According to PBEsol, Fe3Co2Pt6Ni [#38] has a magnetic moment per atom of 1.27 Bohr magnetons per atom.

At the PBEsol level, Co4SiGe [Pmc21] (on the lattice of Ru4SiGe) shows a magnetic moment per atom of 0.53 Bohr magnetons per atom.

According to GAM, CrHfCN [Fdd2] has a magnetic moment per atom of 0.67 Bohr magnetons per atom.

According to mBEEF, Mn6CoAl [#123] (remark: doubtful) has a magnetic moment per atom of 1.13 Bohr magnetons per atom.

According to LDA+U, Na2FeGeS4 [#5] (parallel (FM) spin order) has a magnetic moment per atom of 0.50 Bohr magnetons per atom.

At the PBEsol level, Mn2NiZn3 [#123] shows a magnetic moment per atom of 0.94 Bohr magnetons per atom.

At the r2SCAN level, FeIn2SnO6 [#148] (in the ferromagnetic phase) shows a magnetic moment per atom of 0.42 Bohr magnetons per atom.

At the TM level, V3Te2Se2 [#12] (ferromagnetic (010) planes stacked antiferromagnetically) shows a magnetic moment per atom of 0.00 Bohr magnetons per atom.

At the WC level, CsCrTeO6 [#149] (5 GPa) shows a magnetic moment per atom of 0.11 Bohr magnetons per atom.

At the r2SCAN level, Heusler Co2MnGa (+3.6% (001) biaxial strain) shows a magnetic moment per atom of 1.10 Bohr magnetons per atom. In experiments on unstrained Co2MnGa (Fm-3m), the saturation moment per atom is 1.035 μB (5 K, magnetometry).

At the BEEF-vdW level, Co5Cu3 [#166] (+1.5% (0001) biaxial strain) shows a magnetic moment per atom of 1.03 Bohr magnetons per atom.

At the rVV10 level, Nb2WReS8 [#25] (lattice parameters set to Nb2WReSe8 values) (remark: doubtful: two programs disagree under rVV10) shows a magnetic moment per atom of 0.06 Bohr magnetons per atom.

According to TASK, Ni2SiO4 spinel (+3% (001) biaxial strain) has a magnetic moment per atom of 0.57 Bohr magnetons per atom.

At the r2SCAN level, Sc3CoRh2Pt6 [#12] shows a magnetic moment per atom of 0.23 Bohr magnetons per atom.

At the r2SCAN level, Zr4Ir2Co [R-3m] shows a magnetic moment per atom of 0.18 Bohr magnetons per atom.

At the r2SCAN level, D022 VPt3 (biaxially strained by +1.5% in the (100) plane, cell otherwise fixed) shows a magnetic moment per atom of 0.27 Bohr magnetons per atom. Experimentally, unstrained VPt3 (I4/mmm) has a saturation moment per atom of 0.025 μB (4.2 K, high-field magnetization to 150 kOe).